First-principles data

When Al4NiRhRuCu (Pm, No. 6) (SL with (m, n) = (2, 2)) is calculated with PET-OMat-S (machine-learned potential), the Hill-averaged shear modulus GH is 73.39 GPa, the Young's modulus (Voigt–Reuss–Hill average) is 191.3 GPa, the polycrystalline Poisson's ratio ν (Hill average) is 0.303, the speed of sound (longitudinal, polycrystalline) is 6.152 km/s, the polycrystalline transverse sound velocity is 3.270 km/s and the θD from elastic constants is 461.1 K. When Ga4InAlP6 (P3m1, No. 156) (SL with (m, n) = (1, 1)) is calculated with PW91, the volume is 22.0 Å³ per atom. We ran AM05 on AgLi2Sb (Fm-3m) (remark: doubtful: the cell's symmetry or starting geometry may have kept it from a lower structure) and found that its mean density of states in a window of roughly ±0.4 eV centred on EF is 0.244 states/eV per atom. We ran r2SCAN+D3(BJ) on halite (sodium chloride) and found that its volume is 21.4 Å³ per atom. Measurements on NaCl (Fm-3m) find a volume of 22.42 Å³/atom (295 K, diffraction). We ran GLLB-SC on BaPbTi2O6 (Pmc21) (2 + 2 superlattice) and found that its hole effective mass mh* harmonically averaged over directions is 1.087 m0. When TiWSe4 (P-6m2) is calculated with r2SCAN+D3(BJ), the volumetric mass density is 7.139 g/cc, the mean nearest-neighbor separation is 2.543 angstrom, the lattice constant a is 3.381 angstrom, the c is 12.86 angstrom and the mean nearest-neighbour (NN) distance of tungsten for a coordination number of 6 is 2.547 angstrom. We ran GGA-PBE on ordered Al0.25In0.5Ga0.25N (Cm, No. 8) (SL with (m, n) = (1, 1)) and found that its volume is 13.5 Å³ per atom. When ordered TaNbCTe0.5S0.5 (Pmn21, No. 31) (SL with (m, n) = (2, 2)) is calculated with GGA-PBEsol (remark: doubtful: the average over energy may be far from the value at the Fermi level itself, and can even change the other way), the mean density of states in a window of roughly ±0.4 eV centred on EF is 0.268 states/eV per atom. When a 2D form of PtSSe (bilayer, 180° twist, S on top of Pt) is calculated with PBE+D3(BJ), the lattice constant a is 3.628 angstrom, the mean nearest-neighbor separation is 2.445 angstrom, the distance between the outermost atomic planes is 7.763 angstrom and the distance between the centres of the two layers is 5.194 angstrom. We ran PBE+D3(BJ) on a 2D form of ordered In0.5Ga0.5S0.5Se0.5 and found that its ionization potential (IP) is 5.82 eV. We ran GGA-PBE on Li3PS4 (lithium thiophosphate) (I-42m, No. 121) and found that its electron effective mass is 1.14 m0. We ran SevenNet-0 (machine-learned potential) on NiCoFe2B4 (Pm, No. 6) (SL with (m, n) = (1, 1)) and found that its Hill-averaged shear modulus GH is 76.21 GPa, its Young's modulus (Voigt–Reuss–Hill average) is 208.0 GPa and its highest zone-center phonon frequency of the computed cell is 690.7 cm⁻¹. When a 2D form of LuLaGeI2 (parallel bilayer, I-on-Lu stacking) is calculated with PBE+D3(BJ) (remark: doubtful), the CBM depth below vacuum is 4.28 eV. We ran SCAN on ordered Hf0.5Ti0.5VCN (P4/mmm, No. 123) (SL with (m, n) = (1, 1)) (remark: doubtful: it includes the strain energy of another functional's geometry) and found that its formation energy is -1.08 eV per atom. When InGa2PSb2 (P3m1) is calculated with GGA-PBEsol, the volumetric mass density is 5.326 g/cc, the mean nearest-neighbor separation is 2.531 angstrom, the lattice constant a is 4.271 angstrom, the c is 10.43 angstrom and the mean nearest-neighbour (NN) distance of phosphorus for a coordination number of 4 is 2.531 angstrom. When CoMnAg2O4 (P-3m1, No. 164) (SL with (m, n) = (1, 1)) is calculated with PET-OMat-S (machine-learned potential), the volume is 12.0 Å³ per atom. When a 2D form of SnSSe (bilayer, 180° twist, Se on top of S) is calculated with PBEsol+D3 (remark: doubtful), the ionization potential (IP) is 6.26 eV. We ran GGA-PBEsol on ordered In0.5Ga0.5P0.5Sb0.25As0.25 (P3m1, No. 156) (SL with (m, n) = (2, 2)) and found that its volume is 25.4 Å³ per atom. We ran GGA-PBEsol on Co6AgIr (P-6m2) (1 + 1 superlattice) and found that its mean density of states in a window of roughly ±0.4 eV centred on EF is 1.016 states/eV per atom, its spin polarisation in the vicinity of the Fermi level is -49.79 % and its largest atomic spin magnetic moment is 1.832 μB. When a 2D form of C (carbon) (2L, θ = 0°, C-over-hollow registry) is calculated with rev-vdW-DF2, the interlayer binding energy Eb of the two sheets is 0.324 J/m^2. We ran SCAN on SnSiO4 (P-421m) (remark: doubtful: it includes the strain energy of another functional's geometry) and found that its formation energy is -2.30 eV per atom. We ran PET-OMAD-S (machine-learned potential) on MgSnSiGeN4 (Pm, No. 6) (SL with (m, n) = (2, 2)) and found that its formation energy is -0.50 eV per atom. When ordered Sc0.5Al0.5BN2 (P3m1, No. 156) (SL with (m, n) = (1, 1)) is calculated with r²SCAN, the hole effective mass mh* harmonically averaged over directions is 0.821 m0. When SnInAgAu (P2/m, No. 10) (SL with (m, n) = (2, 2)) is calculated with GGA-PBEsol, the mean density of states in a window of roughly ±0.4 eV centred on EF is 0.354 states/eV per atom.